[rVV10] AuS2I in C2221, #20: V/N = 29 Å^3/atom
[PBEsol] AuIn2Cu2Sb in R-3m, #166: V/N = 20 Å^3/atom
[PBEsol] BaSrPd2Ga2 in P-3m1, #164: V/N = 25 Å^3/atom
[MACE-MPA-0 (machine-learned potential)] NaAlSnPbO6 in R3, #146: V/N = 12 Å^3/atom
[SCAN+rVV10] gallium(III) sulfide in Pbcn, #60: V/N = 18 Å^3/atom; vs measured: Ga2S3 (Cc): volume = 21.34 Å³/atom (294 K, diffraction)
[r2SCAN] Mg2PtPd in Cmmm, #65: V/N = 16 Å^3/atom
[r2SCAN] TiPd3Si8 in Pm-3m, #221: V/N = 16 Å^3/atom
[optB88-vdW] Ba3GaO in Pm-3m, #221: V/N = 32 Å^3/atom
[vdW-DF] MgCd2Hg2Se5 in I-4m2, -1.2% uniaxial strain along [110]: V/N = 32 Å^3/atom
[r2SCAN] GaAlAsN in Pmc21, #26: V/N = 16 Å^3/atom
[PBEsol] Ga2SbAs in R3m, 2 + 2 superlattice: V/N = 26 Å^3/atom
[r2SCAN] cesium hexafluorostannate in P-3m1, #164: V/N = 19 Å^3/atom
[optB88-vdW] galena (lead sulfide) in Fm-3m, #225, uniaxial [110] strain of +1%: V/N = 28 Å^3/atom; vs measured: unstrained PbS (Fm-3m): volume = 26.15 Å³/atom (diffraction)
[PBEsol] Hf4CoSi in I422, #97: V/N = 18 Å^3/atom
[BEEF-vdW] L12 Pt3Ag in Pm-3m, #221: V/N = 16 Å^3/atom; vs measured: volume = 14.83 Å³/atom (diffraction)
[PBEsol] Zn6Se5S in P31m, #157: V/N = 22 Å^3/atom
[r2SCAN] Cd3ZnSTe3 in R3m, +1.5% biaxial strain in the (11-20) plane: V/N = 31 Å^3/atom
[PBEsol] Mg5SSe4 in Immm, #71, 8 GPa: V/N = 18 Å^3/atom
[HISS] MgAg2In in Fm-3m, #225: V/N = 19 Å^3/atom
[PET-OMat-S (machine-learned potential)] SnSiGe2 in Fmm2, +3% biaxial strain in the (010) plane: V/N = 28 Å^3/atom
[r²SCAN+rVV10] SrHfAu2 in P4/mmm: V/N = 23 Å^3/atom
[r2SCAN] MgScNO in Pmma, #51: V/N = 12 Å^3/atom
[HISS] NaScO2 in I-42d, #122: V/N = 15 Å^3/atom; vs measured: NaScO2 (R-3m): volume = 11.77 Å³/atom (diffraction)
[HSE06] La2InGa3Al4 in Amm2, #38: V/N = 21 Å^3/atom